Calculated properties

formula & symmetry & system & functional & remark & highest zone-center phonon frequency [cm-1] & experiment \\
\hline
In2GaAs3 & Imm2, no. 44 & under biaxial strain of +2% in the (001) plane & SevenNet-l3i5 (machine-learned potential) & without LO-TO splitting & 217 & - \\
B2AsSb & P3m1 & -1.6% biaxial strain in the (0001) plane & DFT (PBEsol) & without LO-TO splitting & 687 & - \\
GaSe & I4/mcm, no. 140 & - & PET-OMAD-S (machine-learned potential) & without LO-TO splitting & 272 & GaSe (ε, P-6m2): highest zone-centre phonon 308 cm⁻¹ (298 K, A1' mode, Raman) \\
ReSTe & P63mc, no. 186 & - & vdW-DF & without LO-TO splitting & 345 & - \\
K2Te & Fm-3m & - & DFT (PBE) & without LO-TO splitting & 106 & - \\
AlCl3 & - & sheet, -1% biaxial strain in its plane & PET-MAD-S 1.6+D3(BJ) (machine-learned potential) & without LO-TO splitting & 497 & - \\
TiAl & P-6m2, no. 187 & at 4 gigapascals & SevenNet-0 (machine-learned potential) & without LO-TO splitting & 248 & - \\
Cu2SnGeO6 & R3, no. 146 & - & SevenNet-l3i5 (machine-learned potential) & without LO-TO splitting & 568 & - \\
Cd3ZnS3Se & R3m, no. 160 & - & PBEsol+D3 & without LO-TO splitting & 322 & - \\
HfCrFe2 & P4/mmm, no. 123 & - & DFT (PBEsol) & without LO-TO splitting & 279 & - \\
Zn2NBr & - & 2D slab, isotropic in-plane strain of +1% & DFT (PBE) & without LO-TO splitting & 586 & - \\
tetragonal CuI & - & -2% uniaxial strain parallel to [110] & r2SCAN+rVV10 & without LO-TO splitting & 149 & unstrained CuI (F-43m): highest zone-centre phonon 133 cm⁻¹ (single crystal, 80 K, Raman) \\
GeS2 & P42/nmc, no. 137 & - & PBE+D3(BJ) & without LO-TO splitting & 449 & - \\
Hf7Nb2 & P-6m2, no. 187 & - & PET-MAD-S 1.6 (machine-learned potential) & without LO-TO splitting & 171 & - \\
LaAgO2 & R-3m, no. 166 & - & DFT (r2SCAN) & without LO-TO splitting & 576 & - \\
zinc-blende AlP & F-43m & +2.4% biaxial strain in the (110) plane & GFN1-xTB (tight binding) & without LO-TO splitting & 358 & unstrained AlP (zincblende, F-43m): zone-centre TO phonon 439.4 cm⁻¹ (single crystal) \\
WTiO4 & I-4m2 & -2% biaxial strain in the (001) plane & PET-MAD-S 1.6 (machine-learned potential) & without LO-TO splitting & 719 & - \\
Ga5P4As & R3m, no. 160 & - & PET-OMat-S (machine-learned potential) & without LO-TO splitting & 369 & - \\
MgCd4S4Se & R3m & - & PET-OMat-S (machine-learned potential) & without LO-TO splitting & 350 & - \\
Al2PSb & R3m, no. 160 & +3.6% [1-100]/[11-20] shear strain & DFT (r2SCAN) & without LO-TO splitting & 419 & - \\
Al2AsSb & Pmn21, no. 31 & same cell size and shape as Ga2AsSb & DFT (PBEsol) & without LO-TO splitting & 365 & - \\
Z phase (NbCrN) & - & under biaxial strain of -0.5% in the (001) plane & DFT (r2SCAN) & without LO-TO splitting & 582 & - \\
rock-salt TiN & - & under biaxial strain of -1.5% in the (001) plane & PET-OMat-S (machine-learned potential) & without LO-TO splitting & 531 & - \\
MgYGaSnN4 & Pm, no. 6 & - & DFT (PBEsol) & without LO-TO splitting & 646 & - \\
NbZr2O6 & P-3m1, no. 164 & - & MACE-MPA-0 (machine-learned potential) & without LO-TO splitting & 549 & - \\
wurtzite MgTe & - & under biaxial strain of -1.5% in the (0001) plane & DFT (PBEsol) & without LO-TO splitting & 270 & - \\
Au3Cu3In2Sn & P3m1, no. 156 & - & SevenNet-0 (machine-learned potential) & doubtful: it relaxed to a cell whose proportions differ from the given one's by over 8%; without LO-TO splitting & 193 & - \\
InScSTe2 & - & 2D slab, isotropic in-plane strain of -2% & DFT (LDA) & without LO-TO splitting & 299 & - \\
AlBi2FeO6 & R3, no. 146 & - & PET-OMat-S (machine-learned potential) & without LO-TO splitting & 666 & - \\
trigonal Se & - & - & rVV10 & without LO-TO splitting & 193 & highest zone-centre phonon 236 cm⁻¹ (chain-structured selenium, powder, Raman spectroscopy) \\
Nb3MoS7Se & P3m1, no. 156 & - & GFN1-xTB (tight binding) & doubtful: it relaxed to a cell whose proportions differ from the given one's by over 8%; without LO-TO splitting & 365 & - \\
Al2TeSe & - & 2D slab, same cell size and shape as Ga2TeSe & DFT (PBE) & without LO-TO splitting & 430 & - \\